- copper bismuth oxide (Bi2CuO4) [P4/ncc]: HSE06 heat of formation -1.0 eV atom⁻¹
- GeB2O4 [Ama2]: r2SCAN heat of formation -2.1 eV atom⁻¹
- rubidium uranate (Rb2UO4) [I4/mmm]: r²SCAN+U heat of formation -2.9 eV atom⁻¹ [experiment: formation enthalpy -1923 kJ/mol (298.15 K, solution calorimetry)]
- Y2Ge2Te5 [P-3m1]: r²SCAN+D4 heat of formation -0.9 eV atom⁻¹
- NpRb2O4 [I4/mmm]: r2SCAN heat of formation -2.7 eV atom⁻¹
- Ir5Si4 [P-1]: r2SCAN heat of formation -0.6 eV atom⁻¹
- CaBaSi [P4/nmm]: r2SCAN heat of formation -0.5 eV atom⁻¹
- Mg4Sb2O9 [P-3c1]: HSE06 heat of formation -2.2 eV atom⁻¹
- Ga16Pt16Ta15Ti [I-43m]: r2SCAN heat of formation -0.7 eV atom⁻¹
- ordered Hf0.5Zr0.5O2 [P21]: r2SCAN heat of formation -3.8 eV atom⁻¹
- Ba24Co7O36(CO4) [P-4m2]: r²SCAN+U heat of formation -2.4 eV atom⁻¹
- Cs3Mo3(PO4)(SO4)5 [P1]: r²SCAN+U heat of formation -1.9 eV atom⁻¹
- skippenite (Bi2TeSe2) [R-3m]: r²SCAN+rVV10 heat of formation -0.3 eV atom⁻¹ [experiment: formation enthalpy -128 kJ/mol]
- GaZn2AgTe4 [I-42m]: r2SCAN heat of formation -0.4 eV atom⁻¹
- YPaAs2 [P63/mmc]: r2SCAN heat of formation -1.4 eV atom⁻¹
- CaYNiGa3 [Pmmn]: r2SCAN heat of formation -0.6 eV atom⁻¹
- SbAs3O9 [P21/c]: HSEsol heat of formation -1.2 eV atom⁻¹
- AlLaBaO4 [Pnma]: HSE06 heat of formation -3.2 eV atom⁻¹
- grossite calcium dialuminate: r²SCAN+rVV10 heat of formation -3.3 eV atom⁻¹ [experiment: formation enthalpy -4004 kJ/mol (298 K)]
- ZnPb2TeF4 [Pmn21]: r2SCAN heat of formation -2.0 eV atom⁻¹
- La4Sr3Ge13 [Cmcm]: r2SCAN heat of formation -0.7 eV atom⁻¹
- copper gallium diselenide (CuGaSe2) [P2/m]: rev-vdW-DF2 heat of formation -0.4 eV atom⁻¹ [experiment: CuGaSe2 (I-42d): formation enthalpy -316.6 kJ/mol]
- neodymium(III) selenide (Nd2Se3) [Fddd]: r2SCAN heat of formation -2.2 eV atom⁻¹ [experiment: Nd2Se3 (I-43d): formation enthalpy -225 kcal/mol (298 K)]
- AgYO2 [P63/mmc]: r2SCAN heat of formation -2.5 eV atom⁻¹